[optB88-vdW] ZrTaTi2Si4 (space group Cmmm), under biaxial strain of -2.25% in the (001) plane, other dimensions fixed: calculated band gap = 0.00 eV
[GFN1-xTB (tight binding)] ordered Si0.5Ge0.5 (space group Cm), under biaxial strain of +3.6% in the (001) plane, other dimensions fixed: calculated band gap = 0.31 eV [measured: Si0.5Ge0.5 (alloy, amorphous): optical gap 1.43 eV (film, hydrogenated a-Si,Ge:H, about 50 at.% Ge, magnetron sputtered, Tauc plot)]
[GW (G0W0 from PBE)] BaMg2Bi2 (space group P-3m1): calculated band gap = 1.19 eV
[PW91] Tl2Se (space group P63/mmc), P = 0.5 GPa (remark: doubtful: the gap is so narrow that the bands may be crossed or inverted): calculated band gap = 0.10 eV
[LDA] Cs3Bi (space group Fm-3m), lattice fixed to that of Rb3Bi: calculated band gap = 0.60 eV [measured: unstrained Cs3Bi (β, Fm-3m): band gap 0.55 eV]
[rSCAN] AuSn3 (space group P4/mmm): calculated band gap = 0.00 eV
[PBE0+D3(BJ)-ATM] Ga2AlAs2Sb (space group P3m1), +0.5% axial strain in the [11-20] direction: calculated band gap = 1.25 eV
[r²SCAN] rock-salt RbBr (space group Fm-3m), +2% biaxial strain in the (001) plane, other dimensions held: calculated band gap = 4.73 eV [measured: unstrained RbBr (Fm-3m): band gap 7.5 eV (at an uncertain temperature)]
[rSCAN] ordered InTe0.5Se0.5 (space group R3m): calculated band gap = 0.53 eV
[HSE06] SnSi2CGe2 (space group P3m1): calculated band gap = 0.00 eV
[PBEsol] 2H-BaMnO3 (space group P63/mmc), P = 1.5 GPa (remark: not the ground state): calculated band gap = 0.00 eV
[optB88-vdW] HfGeSiN4 (space group Cm): calculated band gap = 0.28 eV
[GFN1-xTB (tight binding)] SnSi3CGe3 (space group Cm), -0.75% biaxial strain in the (010) plane: calculated band gap = 0.00 eV
[PBE] PbSi3CGe3 (space group R3m), P = 6 GPa: calculated band gap = 0.00 eV
[LDA] ordered Ga0.5Al0.5P0.5Sb0.5 (space group R3m), -1.5% isotropic strain within the (0001) plane: calculated band gap = 0.00 eV
[r²SCAN] γ-Si3N4 (space group Fd-3m), -0.75% isotropic strain within the (001) plane: calculated band gap = 4.01 eV [measured: unstrained Si3N4 (γ, spinel, Fd-3m): band gap 5.05 eV]